[HSE06@PBE] Ga₄Al₂P₅As [Cm], -1% (001) biaxial strain: computed smallest direct gap = 2.181 eV
[AM05] ordered Ge₀.₁₂₅Si₀.₈₇₅ [Amm2]: computed smallest direct gap = 0.580 eV
[PBEsol] Tl₃ClBr₂ [P6̄m2], +2.4% (0001) biaxial strain: computed smallest direct gap = 1.964 eV
[WC] BaSrTi₂O₆ [P4/mmm]: computed smallest direct gap = 1.948 eV; vs experiment: BaSrTi2O6 (alloy, Pm-3m): smallest direct gap 3.96 eV (film, optical transmittance)
[HSE06] BaSrZrTiO₆ [Pmmm], uniaxial strain ∥ [010]: -2.4%: computed smallest direct gap = 3.720 eV
[HSE06@PBE] Al8As7Sb [Pmm2]: computed smallest direct gap = 1.683 eV
[PBE] Tl₃SbTe₃ [R3m], shear strain of +4.5% between the [11̄00] and [0001] directions: computed smallest direct gap = 0.686 eV
[GW (G0W0@PBE)] CdI2-type MgI₂: computed smallest direct gap = 5.445 eV